Calculated properties

| crystal | symmetry | system | experimental value | functional | remark | result |
|---|---|---|---|---|---|---|
| Hf-Ni-Ga compound HfNi12Ga3 | Im-3m | - | - | DFT (r2SCAN) | - | bulk modulus 201 GPa |
| ruthenium tetraboride | Pmmn | (100)-oriented surface | - | DFT (r2SCAN) | - | surface energy 2.1 J/m² |
| calcium lead tin selenide Ca7PbSn4Se16 | C2/m | - | - | HSEsol | - | formation energy -1.3 eV per atom |
| Gd4O4(BO3)Cl | P21/c | (10-2)-oriented surface | - | DFT (r2SCAN) | - | ionization potential 6.1 eV |
| brownmillerite-type Sr2In2O5 | - | (010)-oriented surface | - | DFT (r2SCAN) | - | surface energy 1.1 J/m² |
| zirconium aluminum carbide Zr3Al3C | Fd-3m | S at an interstitial site (S_i) | - | DFT (r2SCAN) | - | volume that one added S atom takes up 9.1 Å³; change of the cell's net moment with one S atom added 0.00 μB |
| thortveitite-type scandium pyrogermanate | - | - | - | hybrid DFT (HSE06) | - | calculated least direct gap 6.36 eV |
| Ba2PbGeO5 | P21 | neutral O vacancy (VO) | - | DFT (r2SCAN) | - | change of the net moment by a vacancy 0.00 μB |
| Cd5TeSe4 | P3m1 | - | CdSe0.8Te0.2 (alloy, P63mc): band gap = 1.56 eV (film, optical absorption) | hybrid DFT (HSE06) | - | calculated least direct gap 0.86 eV |
| Pd48AlP15 | Cm | - | - | DFT (r2SCAN) | - | bulk modulus 156 GPa |
| GeSi3 | P-4m2 | Ne at an interstitial site (Ne_i) | - | DFT (r2SCAN) | - | binding energy of one added Ne atom -2.33 eV; volume that one added Ne atom takes up 11.2 Å³; change of the cell's net moment with one Ne atom added 0.00 μB |
| La3Cu3Bi4 | I-43d | - | - | r²SCAN+rVV10 | another defect is cheaper | energy of the cheapest swap of two unlike atoms 4.62 eV |